First-principles data

crystal & symmetry & method & computed least direct gap [eV] & experiment \\
\hline
gallium sulfide GaS & R-3m & HSE06 & 2.56 & GaS (3-layer polytype, R-3m): band gap = 2.55 eV (film, room-temperature photoluminescence) \\